Computed values

When Hf1 O8 Sn1 Ti1 Zr1 (C222, No. 21) (superlattice period 2 + 2) is calculated with DFT-PBEsol, the mean nearest-neighbour (NN) distance of tin for a coordination number of 6 is 2.066 angstrom. When an isolated sheet of Nb1 S2 (bilayer, 180° twist, S on top of S) is calculated with DFT (LDA), the density of states N(E) averaged over approximately E$_F$ ± 0.2 eV is 0.843 states/eV per atom and the binding energy per unit area between the two layers is 0.223 J/m^2. When GaAlS3 (Cc) is calculated with DFT-PBE, the average electron effective mass is 0.31 m0. We ran PET-OMat-S (machine-learned potential) on ordered GaAl$_{0.5}$In$_{0.5}$NAs (P3m1, No. 156) (superlattice period 2 + 2) and found that its cell volume per atom is 18 Å³ per atom. When Ni2MnIn (Fm-3m) is measured, the saturation moment per atom is 1.028 μB (5 K, SQUID magnetometry). When Heusler Ni$_2$MnIn is calculated with PW91, the net spin moment is 1.0 Bohr magnetons per atom. We ran DFT (r2SCAN) on an isolated sheet of In1 S1 (bilayer, 180° twist, S above a hollow site) and found that its EA is 4.5 eV. We ran PBEsol+SOC on Fe2 Ni1 Pt1 (P4/mmm, No. 123) (superlattice period 1 + 1) and found that its net spin moment is 1.6 Bohr magnetons per atom. When Ca1 La1 Pb1 Sn5 (Pmm2, No. 25) (superlattice period 1 + 1) is calculated with PET-OMat-S (machine-learned potential), the bulk modulus B$_0$ is 47 GPa. We ran TPSS on Pd2GeSi (Pmc21) and found that its density of states N(E) averaged over approximately E$_F$ ± 0.4 eV is 0.275 states/eV per atom. We ran LDA+SOC on an isolated sheet of ordered GaTe$_{0.5}$Se$_{0.5}$ (bilayer, parallel stacking, Te over Ga) (remark: doubtful) and found that its ionization potential (IP) is 5.4 eV. We ran DFT (LDA) on an isolated sheet of Hf1 Te2 and found that its density of states N(E) averaged over approximately E$_F$ ± 0.2 eV is 0.295 states/eV per atom. We ran DFT (r2SCAN) on I6 K1 Pb2 Tl1 (Amm2, No. 38) (superlattice period 1 + 1) and found that its average electron effective mass is 0.43 m0. When an isolated sheet of Bi2 Se1 Te2 (bilayer, 180° twist, Te on top of Te) is calculated with DFT (LDA), the ionization potential (IP) is 5.4 eV. When ordered Mg$_2$Zn$_{0.5}$Cd$_{0.5}$As$_2$ (P$\bar{4}$m2, No. 115) (superlattice period 1 + 1) is calculated with PET-OMat-S (machine-learned potential), the cell volume per atom is 21 Å³ per atom. When TaNbAsP (Pmm2) (2 + 2 superlattice) is calculated with DFT-PBEsol, the mean nearest-neighbour (NN) distance of tantalum for a coordination number of 6 is 2.563 angstrom. We ran DFT (r2SCAN) on Be2 Ge1 Nb1 Si1 Y1 (P3m1, No. 156) (superlattice period 1 + 1) and found that its formation energy is -0.6 eV per atom. When a sheet of ZrSeTe is calculated with DFT-PBEsol (remark: doubtful: it includes the strain energy of another functional's geometry), the formation energy is -1.1 eV per atom. When MgScAu6 (P-6m2) (1 + 1 superlattice) is calculated with MACE-MPA-0 (machine-learned potential), the Debye temperature from elastic constants is 185.3 K. When O6 Sn1 Sr2 Ti1 (R$\bar{3}$m, No. 166) (superlattice period 2 + 2) is calculated with DFT-PBE, the mass density is 5.580 g/cm^3, the ⟨d$_{NN}$⟩ is 2.153 angstrom, the lattice constant a is 5.686 angstrom, the lattice constant c is 27.92 angstrom, the mean nearest-neighbour (NN) distance of titanium for a coordination number of 6 is 1.975 angstrom and the mean nearest-neighbour (NN) distance of tin for a coordination number of 6 is 2.049 angstrom. We ran DFT-PBE on GaAlAsP (R3m) (4 + 4 superlattice) and found that its cell volume per atom is 22 Å³ per atom. When Al1 Ga1 In2 N6 Sc2 (Cm, No. 8) (superlattice period 1 + 1) is calculated with PET-OMat-S (machine-learned potential), the cell volume per atom is 14 Å³ per atom. We ran DFT-PBEsol on Ga1 In1 N4 Sc1 Y1 (R3m, No. 160) (superlattice period 1 + 1) and found that its cell volume per atom is 12 Å³ per atom. We ran DFT-PBE on RbNbO3 (P4mm) and found that its mass density is 4.428 g/cm^3, its ⟨d$_{NN}$⟩ is 2.104 angstrom, its lattice constant a is 3.847 angstrom, its lattice constant c is 5.737 angstrom and its mean nearest-neighbour (NN) distance of rubidium for a coordination number of 12 is 3.261 angstrom. When K1 La1 O6 Ru1 Ti1 (P4mm, No. 99) (superlattice period 1 + 1) is calculated with hybrid DFT (HSE06), the calculated bandgap energy is 0.0 eV.